Simulation summary

When LiAlF₄ (lithium tetrafluoroaluminate) in Cmmm, orthorhombic is calculated with MS2, the calculated smallest direct gap is 8.101 eV.

When PbSi₅N₈ in Pm, monoclinic is calculated with DFT-PBE (remark: doubtful), the direction-averaged hole mass m_h (harmonic mean) is 1.984 m_0.

We ran DFT-PBE on MgSiAs2 in Pna21 and found that its V/N is 24 Å³/atom.

When alpha-vanadium(V) oxide is calculated with RPBE, the direction-averaged hole mass m_h (harmonic mean) is 3.038 m_0.

We ran DFT (LDA) on ordered W₀.₅Mo₁.₅N in Pmm2, orthorhombic and found that its near-Fermi-level density of states (DOS, window half-width ≈ 0.4 eV) is 0.612 states/eV per atom.

We ran r²SCAN+SOC on Li2Sr6SbAsO12 in R-3 (+1.6% biaxial strain in the (11-20) plane, other dimensions held) (remark: doubtful) and found that its direction-averaged hole mass m_h (harmonic mean) is 2.231 m_0.

When WP₂ (tungsten diphosphide) in C2/m, monoclinic is calculated with DFT-PBEsol, the near-Fermi-level density of states (DOS, window half-width ≈ 0.2 eV) is 0.292 states/eV per atom.

We ran DFT-PBE on a freestanding sheet of InSbTe₃ (uniaxial Δa/a_0 = +2%, with a the shortest lattice vector) (remark: doubtful) and found that its CBM depth below vacuum is 4.6 eV.

As measured, Si2N2O (Cmc21) has a volume of 11.82 Å³/atom (diffraction). We ran SCAN on sinoite (disilicon dinitride oxide) and found that its V/N is 12 Å³/atom.

We ran DFT-PBE on ordered HfTa₀.₅Nb₀.₅C₂ in C2/m, monoclinic (under biaxial strain of -0.5% in the (001) plane) and found that its near-Fermi-level density of states (DOS, window half-width ≈ 0.2 eV) is 0.297 states/eV per atom, its strain energy E_s is 1.190 meV per atom and its mean biaxial stress (tension positive) is -3.224 GPa.

We ran HSE06@PBE on ordered Ge₀.₅Si₀.₅O₂ in P3̄m1, trigonal (under 6 GPa) and found that its calculated bandgap energy is 6.1 eV.

When Mn₂Sb₂O₅ in P3̄m1, trigonal (under 4.5 GPa) is calculated with rev-vdW-DF2, the largest on-site spin moment is 4.377 Bohr magnetons.

When Ge3C in P-6m2 is calculated with DFT-PBE, the V/N is 18 Å³/atom.

We ran DFT-PBEsol on FeCo₇ in P4/mmm, tetragonal (under uniaxial strain of -1.5% in the [100] direction) and found that its magnetic moment per atom is 1.7 Bohr magnetons per atom.

We ran SevenNet-0 (machine-learned potential) on NiCu in Pm-3m and found that its V/N is 11 Å³/atom.

When WGeO4 in P2/c is calculated with DFT (r2SCAN), the mass per unit volume is 6.349 g/cm3, the average nearest-neighbor distance is 1.860 Å, the cell length a is 4.767 Å, the lattice constant b is 7.078 Å, the unit-cell edge length c is 4.990 Å and the lattice angle β of the conventional cell is 95.44 °.